Calculations on Ba8Bi2AsP [Amm2] with MACE-MPA-0 (machine-learned potential) yield a V/N of 41.5 Å^3/atom. With MACE-MPA-0 (machine-learned potential), we obtain for ZrTiN2 [P2/m] (+2.4% uniaxial strain along [001]) a V/N of 11.1 Å^3/atom. Measurements on In (I4/mmm) find a volume of 26.02 Å³/atom (diffraction). With PBEsol+D3(BJ), we obtain for bcc indium a V/N of 24.2 Å^3/atom. With PBE, we obtain for barium strontium titanium oxide (BaSr2Ti3O9) [P-3m1, No. 164] (+1% biaxial strain in the (0001) plane) a V/N of 12.7 Å^3/atom. Calculations on HfSi5N8 [Pm, No. 6] with PET-MAD-S 1.6 (machine-learned potential) yield a V/N of 11.4 Å^3/atom. With PBE, we obtain for strontium hafnium zirconium oxide (Sr2HfZrO6) [Pmna, No. 53] a V/N of 14.1 Å^3/atom. With PBEsol, we obtain for chromium osmium oxide (CrOsO6) [P4/mbm, No. 127] (-0.5% biaxial strain in the (001) plane) a V/N of 11.8 Å^3/atom. Experimentally, unstrained Al (Fm-3m) has a volume of 16.60 Å³/atom (diffraction). Calculations on dhcp aluminum (+2% biaxial strain in the (0001) plane) with PBEsol yield a V/N of 16.5 Å^3/atom. With PBE, we obtain for Zn2HfSiO6 [R3, No. 146] a V/N of 10.5 Å^3/atom. Calculations on intermetallic PtPd [Pm-3m, No. 221] with SevenNet-l3i5 (machine-learned potential) yield a V/N of 15.7 Å^3/atom. Calculations on RuBiFe2O6 [R3] (at 3 GPa) with PBE yield a V/N of 11.6 Å^3/atom. Calculations on ordered Cd0.75Zn0.25S [Cm, No. 8] (+1.2% uniaxial strain along [100]) with r²SCAN yield a V/N of 24.0 Å^3/atom.